Simulation summary

We ran GFN1-xTB (tight binding) on ordered Ga0.5Al0.5As (Cm) (+0.8% (100) biaxial strain) and found that its energy relative to the unstrained cell is 1.191 meV/atom and its mean in-plane stress, positive in tension is 1.032 GPa.
We ran DFT (PBE) on YAl2Si2 (P-3m1) and found that its density is 3.282 g/cm³, its mean distance to the nearest neighbour is 2.601 Å, its lattice constant a is 4.208 Å, its lattice constant c is 6.566 Å and its mean distance from the Y site to its 6 nearest neighbours is 2.969 Å. When it is measured, a = 4.195, c = 6.581 Å (powder, X-ray diffraction).
When L12 Pt3Ga is calculated with DFT (r2SCAN), the volume is 14.9 Å³/atom. Experiment gives Pt3Ga (P4/mbm) a volume of 14.76 Å³/atom (diffraction).
We ran DFT (PBEsol) on InGaAl3P5 (Imm2) (-1.2% (010) biaxial strain) and found that its lattice constant a is 3.871 Å, its lattice constant b is 3.954 Å, its lattice constant c is 27.40 Å, its density is 3.329 g/cm³, its mean distance to the nearest neighbour is 2.370 Å and its shortest distance from In to its first shell of neighbours is 2.497 Å.
We ran r²SCAN+rVV10 on Ta4WMo3N8 (C2/m) (+2.25% (010) biaxial strain) and found that its density of states within about 0.4 eV of the Fermi level is 0.420 states/eV per atom.
When NbSi4C5 (R3m) is calculated with PET-MAD-S 1.6 (machine-learned potential) (remark: without LO-TO splitting), the highest zone-center phonon frequency is 861 cm-1.
When theta-Al2O3 (+1.2% axial strain in the [001] direction) is calculated with DFT (PBEsol), the longest distance from Al to its first shell of neighbours is 2.004 Å and the mean transverse strain is -0.401 %.
We ran MACE-MPA-0 (machine-learned potential) on Cu2AgAl (Fm-3m) (remark: without LO-TO splitting) and found that its highest zone-center phonon frequency is 229 cm-1.
We ran PET-MAD-S 1.6 (machine-learned potential) on Ga4AsPSb2 (Pm) and found that its bulk modulus is 58 GPa.
When Nb2WGe6 (C222) is calculated with PET-MAD-S 1.6 (machine-learned potential), the volume is 15.7 Å³/atom.
We ran PBE+rVV10L on Ge2SbGaTe5 (P3m1) (+1% (0001) biaxial strain) (remark: doubtful) and found that its density of states within about 0.2 eV of the Fermi level is 0.255 states/eV per atom.
We ran PBE+D3(BJ) on bulk Janus 3R-MoSSe and found that its volume is 18.3 Å³/atom.
We ran DFT (PBE) on 2H-WTe2 and found that its calculated band gap is 0.78 eV. Experimentally, WTe2 (6-layer polytype, Pmn21) has a band gap of 0.03 eV (film, doped, 2 layers, 10 K, ARPES).
We ran DFT-LDA on ZrMoSe3Te (P3m1) and found that its density of states within about 0.2 eV of the Fermi level is 0.417 states/eV per atom.
We ran DFT (r2SCAN) on LiAgCl2 (Pmn2_1) and found that its calculated band gap is 2.87 eV.
When PbSiC2 (R3m) ((0001) biaxial strain, ε∥ = -3%, ε⊥ = 0) is calculated with DFT (PBE), the mean electron effective mass is 0.27 m_e.
We ran DFT (PBE) on NaAgSe (P4/nmm) (-0.75% biaxial strain in the (001) plane) (remark: doubtful: the pseudopotential, basis or grid may have caused an error) and found that its lowest optical phonon at the zone centre (negative if imaginary) is 53.34 cm⁻¹.
When ordered In0.4Ga0.6P (R3m) (cell parameters taken from In2Ga3As5) is calculated with DFT-LDA, the calculated band gap is 0.22 eV. In experiments on In0.4Ga0.6P (alloy, F-43m), the optical gap is 1.85 eV (approximate, 3.5-4 nm film made by ion implantation on GaP(111), optical absorption).
When ZrO2 (Pca2_1) (+2% (100) biaxial strain) is calculated with PBEsol+D3(BJ), the calculated smallest direct gap is 3.829 eV. As measured, unstrained ZrO2 (monoclinic, P21/c) has a smallest direct gap of 5.3 eV (electron energy loss spectroscopy).
When HgBe5Te6 (Cm) is calculated with SCAN (remark: doubtful: it includes the strain energy of another functional's geometry), the formation energy is -0.37 eV/atom.
We ran HSE06@PBE on HgInGaSe4 (Aem2) (P = 1 GPa) and found that its calculated smallest direct gap is 1.136 eV.
When AuCu5Sn6 (P-3m1) (+3% biaxial strain in the (10-10) plane) is calculated with PET-OMat-S (machine-learned potential), the volume is 20.7 Å³/atom.
We ran HSEsol on In3GaSe3S (P3m1) (-3% biaxial strain in the (0001) plane) and found that its calculated band gap is 1.72 eV.
We ran PET-MAD-S 1.6 (machine-learned potential) on Ag2YTe2F (Cmmm) (remark: without LO-TO splitting) and found that its highest zone-center phonon frequency is 457 cm-1.
We ran DFT (PBEsol) on Y2Re4GaGeC2 (Amm2) and found that its density is 11.43 g/cm³, its mean distance to the nearest neighbour is 2.207 Å, its lattice constant a is 7.517 Å, its lattice constant b is 3.931 Å, its lattice constant c is 10.71 Å and its mean distance from the Ga site to its 6 nearest neighbours is 2.527 Å.
When a two-dimensional crystal of NbS2 is calculated with GFN1-xTB (tight binding), the lowest optical phonon at the zone centre (negative if imaginary) is 187.4 cm⁻¹.
When VNiSi (F-43m) is calculated with DFT (PBE), the net magnetic moment is 0.30 μB/atom.
We ran DFT (PBE) on La2MnTiO6 (Fm-3m) and found that its net magnetic moment is 0.10 μB/atom.
We ran DFT (PBE) on W2MoTaS8 (P-6m2) (remark: doubtful: it includes the strain energy of another functional's geometry) and found that its formation energy is -0.92 eV/atom.
When Na2IrO3 (C2/m) is calculated with DFT (PBEsol), the net magnetic moment is 0.17 μB/atom.
We ran DFT (r2SCAN) on Ti2IrPdSi4 (Pm) (+3% (001) biaxial strain) and found that its density of states within about 0.2 eV of the Fermi level is 0.498 states/eV per atom, its energy relative to the unstrained cell is 7.753 meV/atom and its mean in-plane stress, positive in tension is 2.296 GPa.
We ran DFT (r2SCAN) on Cd6SeTe5 (Cm) (cell parameters taken from Hg6SeTe5) and found that its calculated smallest direct gap is 1.071 eV.